DFT results

Formula, Space group, System, Functional, Remark, Result, experiment
cubic V3MnCo4, #229, -, r²SCAN+rVV10, -, magnetic moment 1.22 μB/atom, -
cubic BeAlB, #216, -, r2SCAN meta-GGA, -, formation energy -0.09 eV/atom, -
orthorhombic AgBiS(100), #62, -, r²SCAN+rVV10, -, surface energy 0.43 J/m2, -
monoclinic BaSrBiF7, #12, non-spin-polarized, r2SCAN meta-GGA, -, calculated least direct gap 5.04 eV, -
orthorhombic CdZnS2, #26, -, HSE06 hybrid DFT, -, formation energy -0.86 eV/atom, -
monoclinic LiGaI4, #14, -, DD-r²SCANH with spin-orbit coupling, -, excess of the least direct gap over the band gap by DD-r2SCANH 0.11 eV, -
zinc blende MnO(301), -, -, r²SCAN+U, may be polar, surface energy 1.32 J/m2, -
orthorhombic TiPd3Si3, #62, -, r2SCAN meta-GGA, -, density 7.08 g/cm³; energy above competing phases 148 meV/atom; cohesive energy 4.95 eV/atom; states at Fermi level 0.38 per eV per atom, -
Ga, R-3m, no spin, r2SCAN meta-GGA, -, formation energy 0.08 eV/atom, -
monoclinic MnCu7Al2Si2, #13, -, r2SCAN meta-GGA, -, shear modulus 48 GPa; Young's modulus 128 GPa, -
monoclinic Nb7Ge3, #11, -, r2SCAN meta-GGA, -, formation energy -0.46 eV/atom, -
monoclinic CuFeInO4, #10, -, r²SCAN+U+rVV10, -, density 6.11 g/cm³; energy above competing phases 49 meV/atom, -
hexagonal TlBiSe2, #194, -, r²SCAN+rVV10, -, volume 29.5 Å³/atom, -
Cu2SnO5, P1, -, r²SCAN+rVV10, -, formation energy -1.06 eV/atom, -
tetragonal Ca2CuNiN2, #136, "u: 6.5, double counting: fixed, bands: pbesol, kelvin: 600", PBEsol+DMFT at 600 K with U = 6.5 eV and a fixed double counting, -, "magnetic ions' share of the states at the poorer edge of the gap by DMFT, taken as 0 if there is no gap or a wide band sets it 0.00 %", -
hexagonal Ca2CuIn, #176, -, r2SCAN meta-GGA, -, density 3.79 g/cm³; energy above competing phases 101 meV/atom; cohesive energy 2.89 eV/atom; states at Fermi level 0.43 per eV per atom, -
rhombohedral MnB2, #166, "double counting: fixed, bands: r2scan, kelvin: 600", "r²SCAN+DMFT at 600 K with a fixed double counting, paramagnetic", -, paramagnet's gap by DMFT 0.0 eV; paramagnet's largest lasting local moment along one axis by DMFT 0.61 μB; largest instantaneous local moment along one axis by DMFT 1.99 μB, "MnB2 (P6/mmm): band gap 0 eV (a metal, no gap)"
monoclinic NiCuCd2Zn2, #12, -, r²SCAN+rVV10, -, volume 14.5 Å³/atom, -
NbF, P21/c, -, r2SCAN meta-GGA, -, magnetic moment 0.00 μB/atom, -
monoclinic Zn2V2O7, #14, -, r2SCAN meta-GGA, -, magnetic moment 0.00 μB/atom, -
cubic NiPd2Zn(213), #225, -, r2SCAN meta-GGA, -, surface energy 1.68 J/m2, -
cubic VO, #221, -, r2SCAN meta-GGA, -, volume 9.9 Å³/atom, VO (Fm-3m): volume 8.57 Å³/atom (diffraction)
tetragonal CsRbCu4F12(213), #119, -, r²SCAN+rVV10, -, surface energy 0.62 J/m2, -
tetragonal La2TiAu4O2, #139, -, r2SCAN meta-GGA, -, density 10.14 g/cm³; energy above competing phases 143 meV/atom; cohesive energy 5.19 eV/atom; states at Fermi level 0.35 per eV per atom, -